| Crystal | Symmetry | Case | lab value | Functional | Calculated E<sub>gap</sub> [eV] |
|---|---|---|---|---|---|
| AlGa<sub>2</sub>As<sub>3</sub> | F222 | on the lattice of Ga2AlSb3 | - | r2SCAN | 0.0 |
| CrAsSe<sub>4</sub> | C2/m | spins parallel | - | HSE06 | 0.0 |
| PbNb<sub>8</sub> | I4/mmm | - | - | r2SCAN | 0.0 |
| B8 MgTe | - | -1% uniaxial strain along [1-100] | unstrained MgTe (F-43m): band gap 3.6 eV | SCAN0 | 2.5 |
| CO2 | P42/mnm | - | - | PBEsol+D3(BJ) | 6.6 |
| TlOCl | Pmmn | - | - | PBEsol+D3(BJ) | 0.8 |
| PbHfO<sub>4</sub> | Cmmm | on the lattice of HfSnO4 | - | DD-PBE0 | 3.5 |
| rock-salt GeSe | - | - | GeSe (Pnma): band gap 1.0 eV (single crystal, optical absorption) | PBEsol | 0.0 |